Computed values

Ag3Sn [#194] by MACE-MPA-0 (machine-learned potential) => volume 19.5 Å³/atom; vs expt.: Ag3Sn (Pmmn): volume 18.49 Å³/atom (diffraction)
PdNi2P [#63] by r2SCAN+rVV10 => volume 11.7 Å³/atom